Simulation summary

We ran r²SCAN on GaN₆Sc₂Y₃ (P3m1) (remark: without LO-TO splitting) and found that its highest-frequency Γ mode without LO–TO splitting is 623 cm⁻¹.
We ran HSE on Al₃Ir₂Lu (P6/mmm) and found that its electronic density of states near the Fermi level (within about 0.2 eV) is 0.451 states/eV per atom.
We ran r²SCAN+D3(BJ) on Al₂I₂SSe (P-1) (remark: doubtful) and found that its harmonic mean of the directional hole effective masses is 0.843 m_e.
When CsNaO₆Ta₂ (Fm-3m) is calculated with HSE, the calculated E_g (direct) is 3.429 eV.
We ran TASK on TaCo2Al (Fm-3m) (-2.25% biaxial strain in the (001) plane) and found that its total magnetic moment per atom is 0.50 μB/atom. Experiment gives unstrained TaCo2Al (Fm-3m) a saturation moment per atom of 0.375 μB.
We ran MACE-MPA-0 (machine-learned potential) on Ca3SrTa2O9 (P63/m) and found that its C44 is 35.99 GPa, its highest Γ-point phonon frequency of the simulation cell is 785.9 cm⁻¹, its Poisson's ratio (Voigt–Reuss–Hill average) is 0.302, its longitudinal wave velocity of the polycrystalline aggregate is 5.359 km/s, its S-wave velocity of the polycrystalline material is 2.852 km/s and its Θ_D (elastic) is 382.7 K.
When AlCoIrZr (F-43m) is calculated with mBEEF, the total magnetic moment per atom is 0.25 μB/atom.
We ran r²SCAN on AsCl₃Sr₃ (Pm-3m) (remark: doubtful: two programs disagree under PBEsol) and found that its average lattice thermal conductivity at room temperature is 3.415 W/m-K and its average lattice thermal conductivity of the isotopically pure crystal at room temperature is 3.432 W/m-K.
When HfNiTi2Si4 (Pm) is calculated with HSE, the electronic density of states near the Fermi level (within about 0.2 eV) is 0.400 states/eV per atom.
We ran PBEsol+DMFT on MoN₂ (P6₃/mmc) and found that its calculated energy gap is 1.26 eV.
We ran PET-OMAD-S (machine-learned potential) on As₂GaIn₂N (Imm2) and found that its lowest optical phonon frequency at Γ (imaginary shown as negative) is 49.56 cm⁻¹.
When O₈Pb₂Ti₃ (C2/m) is calculated with LDA+U, the conduction-band effective mass is 1.37 m_e.
We ran GGA-PBEsol on AgLiSi₂Sr (I-4m2) (using the SrAgCuSi₂ cell parameters) and found that its electronic density of states near the Fermi level (within about 0.2 eV) is 0.345 states/eV per atom, its Drude plasma energy ħω_p averaged over directions is 5.008 eV, its ω_p (basal plane) is 4.599 eV, its Drude plasma energy ħω_p along the c axis is 5.739 eV, its direction-averaged ρλ is 13.99 10⁻¹⁶ Ω m² and its resistivity–mean free path product in the basal plane is 16.30 10⁻¹⁶ Ω m².
When AsMg₃P₇Sr₂ (Cm) is calculated with AK13, the harmonic mean of the directional hole effective masses is 0.861 m_e.
When Al₃BaIn (F222) is calculated with HSE, the V/N is 25.0 Å³ per atom.
When SnNb2O6 (C2/c) (-3% biaxial strain in the (001) plane) is calculated with GGA-PBEsol, the V/N is 12.4 Å³ per atom. In the lab, unstrained SnNb2O6 (C2/c) shows a volume of 12.87 Å³/atom (diffraction).
We ran r²SCAN on CsRb2Au3Br6 (C2/m) and found that its conduction-band effective mass is 0.62 m_e.
We ran RS-DDH on O₆Pb₃Sn (R-3) (uniaxial strain ∥ [11-20]: +2%, transverse dimensions constant) and found that its calculated energy gap is 1.70 eV.
When MgO (P4₂/mnm) is calculated with GGA-PBEsol, the V/N is 12.4 Å³ per atom. Measurements on MgO (Fm-3m) find a volume of 9.34 Å³/atom (296 K, diffraction).
We ran r²SCAN on V4Ni (C2/m) and found that its lowest optical phonon frequency at Γ (imaginary shown as negative) is 132.3 cm⁻¹.
When Al₄AsSb₃ (R-3m) (at a pressure of 6 GPa) is calculated with HSEsol, the electronic density of states near the Fermi level (within about 0.2 eV) is 0.322 states/eV per atom.
We ran r²SCAN on AlCNSi (P3m1) and found that its formation energy from the elements is -0.96 eV atom⁻¹.
We ran HISS on Ca4Au2AsP (P2/m) and found that its calculated E_g (direct) is 0.730 eV and its harmonic mean of the directional hole effective masses is 0.410 m_e.
When HfS₃Se₅V₃ (Pm) is calculated with r²SCAN+D3(BJ), the formation energy from the elements is -1.09 eV atom⁻¹.
We ran vdW-DF-cx on NbO₇Sc₂V (Cm) and found that its total magnetic moment per atom is 0.18 μB/atom.
When LiNbO3-type MgO₃Ti is calculated with r²SCAN+D3(BJ), the average ε_∞ is 4.691, the n_∞ (orientational average) is 2.166 and the birefringence Δn (n_e − n_o) is -0.113. When MgO3Ti (geikielite (hexagonal), R-3) is measured, the refractive index is 2.19 (mean index).
We ran HSE on Co2GaGe (Fm-3m) (+3% biaxial strain in the (001) plane) and found that its electronic density of states near the Fermi level (within about 0.2 eV) is 0.271 states/eV per atom, its spin polarisation near the Fermi level is -24.39 %, its maximum site-projected spin moment is 1.123 μ_B, its energy relative to the unstrained structure is 17.22 meV/atom and its mean in-plane stress (negative in compression) is 7.239 GPa.
We ran GGA-PBEsol on HfN₂Zn (I-42d) and found that its bulk modulus B_0 is 154 GPa.
When AlAsGa₂P₂ (I-4m2) is calculated with DFT-LDA, the V/N is 20.8 Å³ per atom.
We ran r²SCAN on BeHg4STe4 (Imm2) and found that its formation energy from the elements is -0.22 eV atom⁻¹.
When CoSn (P2₁/m) (using the AuSn cell parameters) is calculated with r²SCAN+rVV10, the electronic density of states near the Fermi level (within about 0.2 eV) is 0.616 states/eV per atom, the mean Fermi velocity ⟨v_F⟩ is 4.777 10⁵ m/s, the spin polarisation near the Fermi level is -34.08 % and the maximum site-projected spin moment is 1.897 μ_B.
We ran HSE on AlAs₄Ga₂In (Amm2) (uniaxial strain ∥ [100]: -3%, transverse dimensions constant) and found that its calculated E_g (direct) is 1.143 eV, its energy relative to the unstrained structure is 9.298 meV/atom and its uniaxial tensile stress (negative in compression) is -4.194 GPa.